Simulation summary

rMS-RPBEl predicts that trirutile-type MgTa2O6 (uniaxial strain ∥ [110]: -0.8%) has a calculated lowest direct bandgap of 3.076 eV. Experiment gives unstrained MgTa2O6 (P42/mnm) a band gap of 4.28 eV (absorption edge in optical transmission). evGW0@r2SCAN gives TiSn3S6Se2 (space group C2/m) a calculated lowest direct bandgap of 1.253 eV. WC gives In3Al2P2As3 (space group R3m, rhombohedral) (with the lattice vectors of In3Ga2P2As3) a calculated lowest direct bandgap of 0.451 eV. HSE06 hybrid DFT predicts that AgCu2AsO4 (space group Pmn21, orthorhombic) has a calculated lowest direct bandgap of 0.594 eV. GW (G₀W₀@HSE06) gives BaAu2SiTe3Se (space group P1, triclinic) (uniaxial strain ∥ [100]: +0.8%) a calculated lowest direct bandgap of 1.672 eV. HSE06 hybrid DFT predicts that HgZn3S4 (space group Cm) has a calculated lowest direct bandgap of 2.240 eV. r2SCAN meta-GGA predicts that Zr4SSe7 (space group P3m1, trigonal) has a calculated lowest direct bandgap of 1.218 eV. DD-RSH-CAM predicts that Rb2ZnO2 (space group Ibam, orthorhombic) has a calculated lowest direct bandgap of 5.486 eV.